Computed values

DFT (r2SCAN) run on hexagonal NiMgP [P63/mmc, No. 194] finished: mean atomic volume = 15 Å³/atom
DFT-LDA run on monoclinic Ir2Ni2MoW [P21/m, No. 11] finished: ρ_calc = 16.62 g/cm³, Fermi-level density of states = 0.95 per eV per atom
r²SCAN+rVV10 run on gamma-copper(I) bromide finished: mean atomic volume = 22 Å³/atom [experimental value: volume 23.09 Å³/atom (diffraction)]
DFT (r2SCAN) run on hexagonal MnMoP [P-62m, No. 189] finished: net magnetization = 0.0 μB/atom
DFT (r2SCAN) run on rhombohedral Hf4N3 [R-3m, No. 166] finished: net magnetization = 0.0 μB/atom
r²SCAN+U run on Cs2KNiF6 [I4/mmm] finished: ρ_calc = 4.46 g/cm³
DFT (r2SCAN) run on tetragonal distrontium iridium tetroxide [I4/mmm, No. 139] finished: formation energy = -2.2 eV atom⁻¹
hybrid DFT (HSE06) run on monoclinic CdNa2Se2 [C2/c, No. 15] finished: calculated smallest valence-to-conduction band separation at the same k-point = 2.35 eV, ρ_calc = 3.81 g/cm³